Mg1 O2 Zn1 (#141) was studied in GGA-PBEsol, where its formation energy equals -2.08 eV/atom.
In1 N2 Sc1 (#12) was studied in mBJ, where its electron effective mass equals 0.91 m_e.
Ge1 Pd2 (#62) was studied in GGA-PBE, where its formation energy equals -0.52 eV/atom.
O6 Re1 W1 (#123) ([001] axis strained uniaxially by +3%) was studied in AM05, where its volume equals 13.9 Å³/atom.
Within revTPSS, Fe3 Sn1 (#194) (remark: doubtful: it includes the strain energy of another functional's geometry) is found to have a formation energy of -0.04 eV/atom.
Within SevenNet-l3i5 (machine-learned potential), Ag2 Sr1 Te4 Zr1 (#35) is found to have a lowest optical phonon at the zone centre (negative if imaginary) of 32.63 cm⁻¹.
Co1 Mo1 Si1 (#216) was studied in GGA-PBE, where its density of states within about 0.2 eV of the Fermi level equals 1.548 states/eV per atom, its mean Fermi velocity equals 1.774 10⁵ m/s, its largest spin moment on one atom equals 0.001 μB and its spin polarisation near the Fermi level equals 48.75 %.
Within GGA-PBEsol, Ca1 O2 Sr1 (#123) is found to have an elastic constant C33 of 203.1 GPa, an elastic constant C44 of 63.42 GPa, a Poisson's ratio (Hill average) of 0.231, a longitudinal speed of sound in a polycrystal of 6.663 km/s, a transverse speed of sound in a polycrystal of 3.941 km/s and an elastic Debye temperature of 523.6 K.
Cu1 Sc1 (#63) was studied in PET-MAD-S 1.6 (machine-learned potential), where its formation energy equals -0.27 eV/atom.
C5 Si4 Ta1 (#160) was studied in WC, where its density of states within about 0.2 eV of the Fermi level equals 0.273 states/eV per atom.
Co4Nb4Si7 (I4/mmm) was studied in GGA-PBE, where its formation energy equals -0.69 eV/atom.
rokühnite (H4FeO2Cl2) was studied in GGA-PBE, where its lattice constant b equals 8.534 Å, its lattice constant c equals 3.545 Å, its density equals 2.291 g/cm³, its mean distance to the nearest neighbour equals 1.378 Å and its β of the conventional cell equals 103.2 °. When it is measured, b = 8.548, c = 3.637 Å (X-ray diffraction, on the paper's own axes) and the density is 2.358 g/cm³.
Within PET-OMAD-S (machine-learned potential), Al2 N4 Sc1 Y1 (#12) (remark: without LO-TO splitting) is found to have a highest zone-center phonon of 667 cm-1.
Within LDA, N2 Ti1 V1 W2 (#20) (-2% (001) biaxial strain) is found to have a density of states within about 0.4 eV of the Fermi level of 0.413 states/eV per atom, an energy relative to the unstrained cell of 17.16 meV/atom and a mean in-plane stress, positive in tension of -12.80 GPa.
ZrTi5N4O6 (Cm) (+1% biaxial strain in the (001) plane) was studied in GGA-PBE, where its lattice constant a equals 10.12 Å, its lattice constant b equals 3.926 Å, its lattice constant c equals 9.921 Å, its density equals 4.066 g/cm³, its mean distance to the nearest neighbour equals 1.979 Å and its shortest distance from Zr to its first shell of neighbours equals 2.026 Å.
In3TeSeS (Cm) (at 3 GPa) was studied in PBE+D3(BJ), where its volume equals 27.9 Å³/atom.
Hf3 N7 Zr4 (#12) was studied in PET-MAD-S 1.6 (machine-learned potential), where its shear modulus (Hill average) equals 132.4 GPa, its Young's modulus (Hill average) equals 329.5 GPa, its Poisson's ratio (Hill average) equals 0.245, its longitudinal speed of sound in a polycrystal equals 6.283 km/s, its transverse speed of sound in a polycrystal equals 3.653 km/s and its elastic Debye temperature equals 528.0 K.
Al3 As2 P1 (#44) was studied in LDA, where its bulk modulus equals 79 GPa.
Ga1 N3 Sc1 Y1 (#156) was studied in GW (G₀W₀@PBE), where its calculated smallest direct gap equals 2.584 eV.
K1 S2 Y1 (#166) (P = 3 GPa) was studied in GGA-PBE (remark: without LO-TO splitting), where its highest zone-center phonon equals 280 cm-1.
Within GFN1-xTB (tight binding), 33R-carborundum ([0001] axis strained uniaxially by +0.8%) is found to have a calculated smallest direct gap of 3.029 eV. Experimentally, unstrained SiC (3C, F-43m) has a smallest direct gap of 5.8 eV (X5v-X1c critical point transition, assigned with band calculation, reflectivity).
Within r²SCAN+rVV10, barium dioxide (BaO2) (#139) (at the lattice parameters of SrO2) is found to have a bulk modulus of 170 GPa. When unstrained BaO2 (I4/mmm) is measured, the bulk modulus is 105 GPa.
Within GGA-PBE, Mg1 O6 Re1 Sr2 (#225) is found to have a density of 6.351 g/cm³, a mean distance to the nearest neighbour of 2.115 Å, a lattice constant a of 7.957 Å and a mean distance from the Re site to its 6 nearest neighbours of 1.924 Å.
Within SevenNet-0 (machine-learned potential), Mg2GeSiO6 (R3) (+1% biaxial strain in the (0001) plane) is found to have a volume of 9.7 Å³/atom.
Within MACE-MPA-0 (machine-learned potential), Mg1 Pb1 Se1 Te1 (#160) is found to have a volume of 28.3 Å³/atom.
Within WC, face-centered cubic cobalt metal is found to have a density of states within about 0.2 eV of the Fermi level of 1.191 states/eV per atom, a mean Fermi velocity of 3.674 10⁵ m/s, a spin polarisation near the Fermi level of -73.52 % and a largest spin moment on one atom of 1.678 μB. Experiment gives Co (cubic close-packed (fcc), nanocrystalline, Fm-3m) an ordered moment of 1.8 μB (film, 21.6 nm, for Co, 300 K, SQUID magnetometry).
Ca2 H6 Hg1 (#139) was studied in GGA-PBEsol, where its volume equals 11.0 Å³/atom.
Within GGA-PBE, Sr2ZrTiO6 (I4/m) is found to have an energy relative to the Pmm2 structure of -19.39 meV/atom.
Within GGA-PBEsol, As1 In4 P3 (#156) is found to have a shear modulus (Hill average) of 30.21 GPa, a Young's modulus (Hill average) of 78.22 GPa, an elastic constant C11 of 107.5 GPa, an elastic constant C12 of 46.90 GPa and an elastic constant C13 of 34.63 GPa.
Ge2Si9C (P3m1) was studied in GGA-PBEsol, where its formation energy equals 0.18 eV/atom.
Within AM05, gamma′-TiCo3 is found to have a density of states within about 0.2 eV of the Fermi level of 1.388 states/eV per atom, a spin polarisation near the Fermi level of -36.51 % and a largest spin moment on one atom of 0.871 μB.
Within TPSS, Al1 As3 Ga2 (#119) (uniaxially strained by +3% along [110], zero transverse strain) is found to have an energy relative to the unstrained cell of 6.431 meV/atom and a uniaxial stress, positive in tension of 3.039 GPa.